Simulation summary

With r2SCAN meta-GGA, we obtain for orthorhombic Ba₃SrCuO₅ (barium strontium copper oxide) (Cmcm, #63) a ΔE_f of -2.42 eV/atom.

Calculations on rhombohedral CdVO₃ (cadmium vanadium oxide) (R3̄c, #167) with r2SCAN meta-GGA yield a ΔE_f of -2.07 eV/atom.

With r2SCAN+rVV10, we obtain for orthorhombic Cs₂BaS₂ (cesium barium sulfide) (Ibam, #72) a ΔE_f of -1.60 eV/atom.

Calculations on monoclinic KBa₂CoO₄ (potassium barium cobalt oxide) (C2/c, #15) with r2SCAN+U yield a ΔE_f of -2.13 eV/atom.

Calculations on cubic Na-Y-Tl compound Na₂YTl (Fm3̄m, #225) with r2SCAN meta-GGA yield a ΔE_f of 0.09 eV/atom.

Calculations on tetragonal BaMnO₄ (barium manganese oxide) (I4₁/amd, #141) with r2SCAN meta-GGA yield a ΔE_f of -2.15 eV/atom. When BaMnO4 (Pnma) is measured, the formation enthalpy is -1225.9 kJ/mol (single crystal, 298 K).

With r2SCAN meta-GGA, we obtain for hexagonal Ti-Au-In compound TiAuIn (P6̄2m, #189) a ΔE_f of -0.31 eV/atom.

With r2SCAN meta-GGA, we obtain for tetragonal Cs₇Fe₄As₄Cl₅ (P4/mmm, #123) a ΔE_f of -1.31 eV/atom.

With DFT (PBE), we obtain for Rb2PdCl4 (P4/mmm) a ΔE_f of -1.44 eV/atom.

Calculations on hexagonal NaPbF₃ (sodium lead fluoride) (P6₃, #173) with HSE06+D3 yield a ΔE_f of -2.53 eV/atom.

With r2SCAN+rVV10, we obtain for tetragonal RbF (rubidium fluoride) (I4₁md, #109) a ΔE_f of -2.87 eV/atom. In experiments on RbF (B1, Fm-3m), the formation enthalpy is -557.7 kJ/mol, or -2.89 eV/atom (298.15 K).

Calculations on rhombohedral Ho₂S₃ (holmium sulfide) (R3̄, #148) with r2SCAN+rVV10 yield a ΔE_f of -2.39 eV/atom.

Calculations on BaV2O6 (Fd-3m) with r2SCAN meta-GGA yield a ΔE_f of -2.64 eV/atom. Experimentally, BaV2O6 (C222) has a formation enthalpy of -2.63 eV/atom (298 K, thermochemical tables).

Calculations on elpasolite Cs₂NaScF₆ (Fm3̄m, #225) with r2SCAN meta-GGA yield a ΔE_f of -3.59 eV/atom.

Calculations on orthorhombic LuMnAsSe (Pmmn, #59) with r2SCAN meta-GGA yield a ΔE_f of -1.26 eV/atom.

Calculations on tetragonal CsIr₂GeSb (I4mm, #107) with r2SCAN meta-GGA yield a ΔE_f of -0.40 eV/atom.

With DFT (PBE), we obtain for LiEu2IrO6 (P21/c) a ΔE_f of -2.07 eV/atom.

Calculations on orthorhombic AlB₃O₆ (C222₁, #20) with DFT (PBE) yield a ΔE_f of -2.51 eV/atom.

With DFT (PBE), we obtain for tetragonal Rb₂Cu₂TiS₄ (rubidium copper titanium sulfide) (P4₂/mcm, #132) a ΔE_f of -1.07 eV/atom.

With DFT (PBE), we obtain for hexagonal Li-Ca-Sn compound LiCaSn (P6̄m2, #187) a ΔE_f of -0.57 eV/atom.

With r2SCAN+U, we obtain for monoclinic CsMo₃O₉ (cesium molybdenum oxide) (C2/m, #12) a ΔE_f of -2.01 eV/atom.

Calculations on Rb2LuF5 (Cmcm) (no spin) with DFT (PBE) yield a ΔE_f of -3.41 eV/atom.

With r2SCANh, we obtain for orthorhombic RbNiO₂ (rubidium nickel oxide) (Pna2₁, #33) a ΔE_f of -1.31 eV/atom.

With r2SCAN+D4, we obtain for C3O3N3Cl3 (Cm) a ΔE_f of -0.30 eV/atom.